With r2SCAN+rVV10, we obtain for CaCrO4 in I41/amd an average volume per atom of 13.4 Å^3/atom. In experiments on it, the volume is 13.89 Å³/atom (diffraction).
With DD-r2SCANH, we obtain for Si2O3S in Ima2 a DD-r²SCANH Eg(min. direct) − Eg(fundamental) of 0.02 eV.
With optB86b-vdW, we obtain for CdCu2I4(101) in I-42m a surface energy γ of 0.23 J m-2.
With our DFT code (PBEsol), we obtain for MoSe2: monolayer MoSe2 with 1 Mo, 1 Ti and 1 H added, structure 77c63f an energy relative to the starting structure of 0.74 eV.
Calculations on GaCuPt2(001) in P4/mmm with r²SCAN yield a surface energy γ of 1.73 J m-2.
Calculations on yttrium oxybromide in P4/nmm with an estimate of Ce³⁺'s light (PBEsol ΔSCF and a learned potential's force constants) yield a predicted Stokes shift ΔS of the Ce³⁺ activator of 0.36 eV and an estimated spectral width of each of the two luminescence bands of trivalent cerium at 300 K of 232 meV.
Calculations on WS2 doped to 10^20.7 cm⁻³ with niobium and grown at 900 °C with the anion chemical potential a fraction 1 of the way from the anion-poor to the anion-rich limit with HSE06 defect energies with mass action yield a log10 of the p-type carrier density in 1/cm³ of 20.70 and a supersaturation of the dopant of 0.245 eV.
With r²SCAN, we obtain for MoS2: monolayer MoS2 with 1 C and 1 H added, and 3 S removed, structure 4b0245 an energy relative to the starting structure of -0.11 eV.
Calculations on Ni2Ce3B2N3 in I4/mmm with r²SCAN yield a site magnetic moment (max.) of 0.51 Bohr magnetons, a saturation magnetic polarisation Js of 0.17 T, a magnitude of the spin polarisation of the Fermi-level density of states of 11 % and an energy of the lowest non-ferromagnetic order relative to the ferromagnetic state of 4 meV per magnetic atom.
Calculations on beryllium-doped BP containing 15 mol% BAs, with a dopant concentration of 10^17.3 cm⁻³, after growth in 10^−1 bar of hydrogen at 900 °C and anion share 0.1 followed by annealing at 700 °C with VASP (PBEsol with hybrid band edges) (remark: an upper limit) yield a log10 of the compensating charge concentration in cm⁻³ of 12.
Calculations on PbGe3O6 in P-3 with HSE06+D3 yield a theoretical smallest direct band-gap energy Eg,dir of 3.65 eV, a crystal density of 6.20 g/cm³ and an E_compound − E_competing phases of 93 meV/atom.
With our DFT code (r2SCAN), we obtain for B-doped diamond (C) with a dopant concentration of 10^18.82 cm⁻³, annealed at 700 °C after growth at 1700 °C and a hydrogen pressure of 10^−1 bar (remark: hydrogen from H2 or its compound with the anion, whichever gives it the lower chemical potential) a log10 of the p-type carrier density in 1/cm³ of 17.59 and a supersaturation of the dopant of -1.19 eV.